Crystal; Space group; System; Method; Remark; Computed electronic band gap [eV]; measured
Ca2SnGeSe4; P2/m; -1.5% biaxial strain in the (001) plane; DFT-LDA; -; 0.87; -
trigonal Sr2CoZnO2Se2; P3m1; ε_[11-20] = -0.5%, uniaxial; LC-ωPBE; not the ground state; 7.35; -
orthorhombic Ga2NSb; Pmc21; at 4 GPa; HSE06 hybrid DFT; -; 0.00; -
tetragonal ZnHg3Se4; I-42m; -; HSE06 hybrid DFT; -; 0.36; -
cinnabar-phase CdTe; -; ε_[1-100] = -0.5%, uniaxial; DFT (PBEsol); doubtful: the gap is so narrow that the bands may be crossed or inverted; 0.09; unstrained CdTe (phase not stated): band gap 1.5 eV (bulk crystal)
orthorhombic La2Y2O4TeSe; Amm2; +2% isotropic strain within the (001) plane; HSE06 hybrid DFT; -; 2.75; -
cubic NaLiAgP; F-43m; -; r2SCAN meta-GGA; -; 0.40; -
orthorhombic PtRhCuAl3; Pmm2; at the lattice parameters of PtAgCuAl3; HSE06 hybrid DFT; -; 0.00; -
InAlO2; Cm; -; GW (G0W0@r2SCAN); -; 1.46; -
monoclinic BaSr2CaTe4; P2/m; +1% isotropic strain within the (100) plane; MGGAC; -; 2.44; -
cubic BaLu2O4; Fd-3m; -; MS0; -; 3.37; -
triclinic Cs2Sb2STe3; P1; -; r2SCAN meta-GGA; -; 1.53; -
triclinic SrCu2SiS3Se; P1; +1.6% isotropic strain within the (001) plane; DFT-LDA; -; 1.41; -
MgIn2SnAs4; I-42m; +1.5% biaxial strain in the (001) plane, other dimensions held; GW (G0W0@HSE06); -; 0.81; -
cubic ZrNiCuAl; F-43m; -; HSEsol; -; 0.00; -
rhombohedral Pb5S4Te; R-3m; -; PBE0; -; 1.46; -
cubic FrCdI3; Pm-3m; -; optPBE-vdW; -; 0.00; -
tetragonal BaPdZnAs2; I-4m2; -; HSE06 hybrid DFT; -; 0.00; -
CsLiSe; P4/nmm; -; DFT-LDA; -; 2.15; -
orthorhombic Cs2Rb2Br3I; Cmmm; -; WC; -; 3.95; -
AuF2; Cmce; +1% uniaxial strain along [001]; HSE06+D3(BJ); -; 0.00; -
YAg3P; P4mm; -; WC; -; 0.00; -
ilmenite-type ZnSnO3; R-3; -3% biaxial strain in the (0001) plane; HSE06 hybrid DFT; -; 3.61; unstrained ZnSnO3 (R-3): band gap 3.7 eV (powder, optical absorption)
SrGaSb; P3m1; -; HSE06 hybrid DFT; -; 0.32; -